Simulation summary

HSE06 predicts that LaAsP4 [P21/m] has a computed direct band gap of 1.37 eV, a D_calc of 4.08 g/cm^3 and an energy relative to competing phases of 5 meV/atom.
r2SCAN gives La3Au3Bi4 [I-43d, No. 220] a computed direct band gap of 0.59 eV.
HSE06 predicts that Rb2MoO4 [C2/m, No. 12] has a computed direct band gap of 6.10 eV.
HSE06 gives ScAsO3 [Pnma, No. 62] a computed direct band gap of 3.71 eV, a D_calc of 4.70 g/cm^3 and an energy relative to competing phases of 105 meV/atom.
In the lab, Cu2ZnGeS4 (I-4) shows a band gap of 2.07 eV (300 K, optical transmission) and a band gap of 2.11 eV (10 K, optical transmission). In the lab, Cu2ZnGeS4 (orthorhombic, Pmn21) shows a density of 4.35 g/cm³. HSE06 gives kesterite Cu2ZnGeS4 [I-4, No. 82] a computed direct band gap of 2.00 eV, a computed Eg^SOC of 2.00 eV, a D_calc of 4.31 g/cm^3 and an energy relative to competing phases of -19 meV/atom.
HSE06 gives Cu2MgGeTe4 [I-42m, No. 121] a computed direct band gap of 0.95 eV.
HSE06 gives BaGe2O5 [Cmce] a computed direct band gap of 3.96 eV, a computed Eg^SOC of 3.96 eV, a D_calc of 6.12 g/cm^3 and an energy relative to competing phases of 59 meV/atom.
HSE06 predicts that Ga4SnSb2Te [I-42m, No. 121] has a computed direct band gap of 0.66 eV, a computed Eg^SOC of 0.44 eV, a D_calc of 5.41 g/cm^3 and an energy relative to competing phases of 18 meV/atom.
HSE06 predicts that CuZn2AlTe4 [I-42m, No. 121] has a computed direct band gap of 2.25 eV.
HSE06 gives SrP6N12H4 [Cmce] a computed direct band gap of 6.20 eV.
HSE06 predicts that Gd2Zr2O7 pyrochlore has a computed direct band gap of 4.71 eV.
r2SCAN+rVV10 gives B2CS [I-42d, No. 122] a computed direct band gap of 1.58 eV.
r2SCAN+U predicts that CsCu3O2 [P-3m1] has a computed direct band gap of 2.09 eV.
r2SCANh gives MgHgSnSiP4 [I-4] a computed direct band gap of 2.06 eV, a computed Eg^SOC of 2.06 eV, a D_calc of 4.50 g/cm^3 and an energy relative to competing phases of 17 meV/atom.
In the lab, BaPbO3 (perovskite type) shows a density of 8.352 g/cm³ (X-ray cell volume). HSEsol predicts that BaPbO3 [Imma, No. 74] has a computed direct band gap of 0.61 eV, a computed Eg^SOC of 0.59 eV, a D_calc of 8.63 g/cm^3 and an energy relative to competing phases of -27 meV/atom.
HSE06 predicts that HfSi2O6 [C2/c, No. 15] has a computed direct band gap of 7.48 eV, a computed Eg^SOC of 7.44 eV, a D_calc of 4.78 g/cm^3 and an energy relative to competing phases of 44 meV/atom.
HSE06 gives MgMnTe2 [P-4m2, No. 115] a computed direct band gap of 3.26 eV.
Measurements on FeO (wüstite, Fm-3m) find a density of 5.7 g/cm³. HSE06 gives FeO [C2/c, No. 15] a computed direct band gap of 2.29 eV, a D_calc of 5.85 g/cm^3 and an energy relative to competing phases of -11 meV/atom.
In the lab, ZrO2 (P21/c) shows a smallest direct gap of 5.3 eV (monoclinic, electron energy loss spectroscopy), a band gap of 5.83 eV (monoclinic, direct) and a density of 5.73 g/cm³ (monoclinic). PBE0 gives monoclinic ZrO2 a computed direct band gap of 6.09 eV, a computed Eg^SOC of 6.04 eV, a D_calc of 5.83 g/cm^3 and an energy relative to competing phases of -355 meV/atom.
HSE06 predicts that Ba3SnO5 [I4/mcm, No. 140] has a computed direct band gap of 2.90 eV.
HSE06 gives HgZn3O4 [Pmn21, No. 31] a computed direct band gap of 1.23 eV.
HSE06 gives NaLiSe [Pnma] a computed direct band gap of 3.55 eV.
r2SCAN+U gives VSbO5 [C2/c, No. 15] a computed direct band gap of 2.52 eV.
In the lab, ZnSnP2 (I-42d) shows a band gap of 1.66 eV (298 K, direct). r2SCAN predicts that chalcopyrite-type ZnSnP2 has a computed direct band gap of 1.25 eV.
HSE06+D3 predicts that AgInSnSe4 [I-4, No. 82] has a computed direct band gap of 1.58 eV, a D_calc of 5.84 g/cm^3 and an energy relative to competing phases of 8 meV/atom.
r2SCAN+U gives K2ZrV2O8 [P-3] a computed direct band gap of 3.98 eV.
r2SCAN+rVV10 gives AgZn2InTe4 [I-42m] a computed direct band gap of 1.08 eV.
When MgSiO3 (enstatite, Pbca) is measured, the band gap is 8.8 eV (300 K, normal-incidence specular reflectance). HSE06 gives MgSiO3 [P-1, No. 2] a computed direct band gap of 6.26 eV.
HSE06 gives Li2SrSiO4 [P3121, No. 152] a computed direct band gap of 6.74 eV and a computed Eg^SOC of 6.52 eV.
HSE06 gives Cd4Ge2O7(O3) [Imm2] a computed direct band gap of 2.53 eV.
HSE06 gives Au2(SeO3)2(SeO4) [Cmc21] a computed direct band gap of 2.81 eV and a computed Eg^SOC of 2.78 eV.
HSE06 gives Cs3Ta(O2)4 [I-42m, No. 121] a computed direct band gap of 5.49 eV, a computed Eg^SOC of 5.30 eV, a D_calc of 4.98 g/cm^3 and an energy relative to competing phases of 117 meV/atom.